Computed values

When hexagonal MgGeN2 (magnesium germanium nitride) (P63/mmc) is calculated with DFT-LDA, the V/N is 13.5 A^3/atom. When rhombohedral CdInPSe (R3m) is calculated with PET-OMAD-S (machine-learned potential), the V/N is 26.7 A^3/atom. We ran r²SCAN on tetragonal HfLiZnZr (P4mm) and found that its V/N is 18.1 A^3/atom. We ran PET-OMat-S+D3(BJ) (machine-learned potential) on Mg2AgInSe4 (I-42m) (at 4 GPa) and found that its V/N is 24.9 A^3/atom. We ran GGA-PBEsol on orthorhombic ordered CaS0.2Se0.8 (Immm) and found that its V/N is 24.7 A^3/atom. When orthorhombic Ta2O5 (ditantalum pentoxide) (Pmmn) (-1.5% [010] uniaxial strain) is calculated with GAM, the V/N is 14.2 A^3/atom. Measurements on unstrained Ta2O5 (Pmmm) find a volume of 12.73 Å³/atom (diffraction). We ran GGA-PBEsol on In3AlP4 (I-42m) (-1.6% biaxial strain in the (100) plane) and found that its V/N is 23.6 A^3/atom. We ran r2SCAN+D3(BJ)-ATM on tetragonal AlB4N5 (I-4m2) (pressurized to 2.5 GPa) and found that its V/N is 6.6 A^3/atom. We ran SevenNet-l3i5 (machine-learned potential) on tetragonal Ta2TiW (P4/mmm) and found that its V/N is 17.2 A^3/atom. We ran r2SCAN+D4+SOC on tetragonal Cd5Cu (P4/mmm) and found that its V/N is 19.3 A^3/atom. When Rb3OI (Pm-3m) is calculated with SevenNet-0 (machine-learned potential), the V/N is 35.8 A^3/atom. When rhombohedral CGe9 (R3m) (+0.8% [0001] uniaxial strain) is calculated with HSE, the V/N is 20.9 A^3/atom. We ran GGA-PBEsol on trigonal HfN3NbZr (P3m1) ((0001) plane strained biaxially by -1.5%) and found that its V/N is 11.0 A^3/atom. We ran PET-MAD-S 1.6+D3(BJ) (machine-learned potential) on orthorhombic ordered Mg0.25Cd0.75Te (Pmm2) and found that its V/N is 34.1 A^3/atom. We ran SOGGA on SnSbAsO6 (P312) and found that its V/N is 13.3 A^3/atom. We ran GGA-PBEsol on 4H-germanium carbide and found that its V/N is 11.9 A^3/atom. When tetragonal AlAsO4 (aluminum orthoarsenate) (I-4) ((001) plane strained biaxially by +3%) is calculated with CHGNet 0.3.0 (machine-learned potential), the V/N is 17.5 A^3/atom. In experiments on unstrained AlAsO4 (P3121), the volume is 13.63 Å³/atom (293 K, diffraction). We ran r²SCAN on tetragonal Ba2F2PSbZn2 (P4mm) and found that its V/N is 22.3 A^3/atom. When PtAu5 (Cmmm) is calculated with GGA-PBEsol, the V/N is 16.6 A^3/atom. When orthorhombic Al2GaIn3Sb6 (Pmm2) is calculated with r²SCAN, the V/N is 32.1 A^3/atom. When rhombohedral Pb4SnTe5 (R-3m) ((0001) plane strained biaxially by -3%) is calculated with MACE-MPA-0 (machine-learned potential), the V/N is 33.9 A^3/atom. When tetragonal GaIr2Ti (I4/mmm) is calculated with HSE, the V/N is 14.2 A^3/atom. We ran GGA-PBEsol on PtPdCu6 (P4/mmm) and found that its V/N is 12.3 A^3/atom. When MoNbNi (Ima2) is calculated with r²SCAN, the V/N is 14.7 A^3/atom. We ran HSE on monoclinic AlCs2Te4V (C2) and found that its V/N is 43.0 A^3/atom. We ran r²SCAN on tetragonal AlNb2Zr (P4/mmm) and found that its V/N is 18.7 A^3/atom. When rock salt magnesium selenide ((110) plane strained biaxially by +4.5%) is calculated with GGA-PBEsol, the V/N is 21.6 A^3/atom. We ran MS1 on trigonal Al5AsInSb5 (P3m1) (pressurized to 1.5 GPa) and found that its V/N is 28.9 A^3/atom. When TiRuAu2 (P4/mmm) is calculated with OFR2, the V/N is 15.4 A^3/atom. We ran GGA-PBEsol on Ni2SnSb (P-6m2) (+2.4% biaxial strain in the (0001) plane) and found that its V/N is 17.2 A^3/atom. We ran PET-OMat-S (machine-learned potential) on MnCo (Pmma) and found that its V/N is 10.4 A^3/atom. We ran HSE on monoclinic IrO4Rb4 (C2/m) and found that its V/N is 21.9 A^3/atom.